First-principles data

According to DFT (PBE), trigonal Zn2SSe (space group P3m1) (at 3 GPa) has a lowest optical phonon at the zone centre (negative if imaginary) of 40.43 cm⁻¹ and a mean electronic relative permittivity of 6.495. In the lab, unstrained MoTe2 (2H, P63/mmc) shows a band gap of 1.0 eV. At the HSE06@PBE level, 2H-MoTe2 (+1.2% uniaxial strain along [1-100]) shows a calculated band gap of 1.06 eV. According to MACE-MPA-0 (machine-learned potential), Mo2Cu (space group P-3m1) has a formation energy of 0.37 eV/atom. According to DFT (PBEsol), 2H delafossite CuAlO2 (-2% biaxial strain in the (0001) plane) (remark: doubtful) has a mean in-plane stress, positive in tension of -7.585 GPa. At the LAK level, monoclinic Tl2Ge2Br3I3 (space group Cm) shows a hole mass (harmonic mean over directions) of 0.053 m_e. At the DFT (PBE) level, CoCuAl2 (space group P4/mmm) shows a lowest optical phonon at the zone centre (negative if imaginary) of 148.5 cm⁻¹. At the MACE-MPA-0 (machine-learned potential) level, MgCdZn2O4 (space group P3m1) (P3m1 order with 10% unlike pairs) shows a volume of 13.4 Å³/atom. According to GFN1-xTB (tight binding), SnSi2 (space group I4/mmm) has a volume of 16.7 Å³/atom. At the DFT (PBE) level, TiTaRu2 (space group Fm-3m) shows a lowest optical phonon at the zone centre (negative if imaginary) of 160.2 cm⁻¹. According to DFT (PBEsol), T2-phase NaNbO3 (+1% biaxial strain in the (100) plane) has an electron effective mass of 0.40 m_e. At the CHGNet 0.3.0 (machine-learned potential) level, GdCuSb2 (space group P4/nmm) (-1.5% biaxial strain in the (100) plane) shows an energy relative to the unstrained cell of 2.012 meV/atom and a mean in-plane stress, positive in tension of -0.928 GPa. At the r2SCAN meta-GGA level, orthorhombic Cs2MnSnTe4 (space group Fddd) shows a calculated band gap of 0.97 eV. At the GFN1-xTB (tight binding) level, B20 CoSi (space group P213) shows a volume of 11.5 Å³/atom. According to r2SCAN meta-GGA, TaNbO5 (space group C2/m) (at 6 GPa) has a volume of 13.5 Å³/atom. According to r2SCAN meta-GGA, Ga3AlAs4 (space group P3m1) (+1.2% uniaxial strain along [0001]) (remark: without LO-TO splitting) has a highest zone-center phonon of 365 cm-1. According to PBE0, trigonal LaScAl2O6 (space group P-3m1) (-0.5% biaxial strain in the (10-10) plane) has a calculated smallest direct gap of 6.130 eV. At the DFT (PBEsol) level, orthorhombic IrCo2Al (space group Immm) (-1.5% uniaxial strain along [100], other dimensions held) (remark: doubtful: the average over energy may be far from the value at the Fermi level itself, and can even change the other way) shows a density of states within about 0.2 eV of the Fermi level of 1.030 states/eV per atom. Experimentally, Si (P63/mmc) has a band gap of 1.2 eV (4-layer polytype, optical transmission). According to GW (G0W0@PBE), 2H-Si has a calculated band gap of 0.94 eV. According to DFT-LDA, monoclinic YSc2InN4 (space group P2/m) (+3.6% biaxial strain in the (001) plane, other dimensions held) has a calculated smallest direct gap of 0.688 eV. According to MACE-MPA-0 (machine-learned potential), monoclinic CdZn3Se2Te2 (space group Pm) has a shear modulus (Hill average) of 19.45 GPa, a Young's modulus (Hill average) of 50.95 GPa, a Poisson's ratio (Hill average) of 0.310, a longitudinal speed of sound in a polycrystal of 3.643 km/s, a transverse speed of sound in a polycrystal of 1.911 km/s and an elastic Debye temperature of 209.2 K. According to GW (G0W0@PBE), trigonal Ga4TeSe3 (space group P3m1) (+1% biaxial strain in the (0001) plane, other dimensions held) has a calculated smallest direct gap of 0.946 eV. According to DFT (PBEsol), Heusler TaRu2Al (space group Fm-3m) (on the lattice of MoRu2Al) has a density of states within about 0.2 eV of the Fermi level of 0.041 states/eV per atom, a shear modulus (Hill average) of 155.5 GPa, a Young's modulus (Hill average) of 398.5 GPa, an elastic constant C11 of 518.3 GPa, an elastic constant C12 of 196.7 GPa and an elastic constant C44 of 152.0 GPa. At the DFT (PBEsol) level, an isolated sheet of CuBr shows an ionization potential of 5.22 eV. According to DFT (PBEsol), CaW6O18 (space group P6/mmm) has a formation energy of -2.29 eV/atom. At the AM05 level, rhombohedral AuAl (space group R-3m) (remark: doubtful: it includes the strain energy of another functional's geometry) shows an energy relative to the Cmmm structure of -6.42 meV/atom. According to DFT (PBEsol), InCuO (space group Cmme) has a density of states within about 0.4 eV of the Fermi level of 0.174 states/eV per atom. According to DFT (PBEsol), orthorhombic Fe2CoPt2Ir3 (space group Pmm2) (-3% biaxial strain in the (010) plane) (remark: doubtful) has an energy relative to the unstrained cell of 34.34 meV/atom. At the PET-OMat-S (machine-learned potential) level, orthorhombic Ge4S3Se (space group Cmmm) shows a volume of 20.8 Å³/atom. At the PBE0@PBE level, rhombohedral MgCdSTe (space group R3m) (+1% biaxial strain in the (11-20) plane) shows a calculated smallest direct gap of 2.016 eV. According to GW (G0W0@PBE), alpha-CsPbI3 (space group Pm-3m) (at 2 GPa) has a calculated band gap of 1.47 eV. As measured, GeO2 (phase not stated) has a formation enthalpy of -580 kJ/mol (298 K). At the PBE+D3(BJ) level, monoclinic GeO2 (space group C2/c) shows a formation energy of -1.49 eV/atom. According to MACE-MPA-0 (machine-learned potential), trigonal CdZnSSe (space group P3m1) has a volume of 24.9 Å³/atom.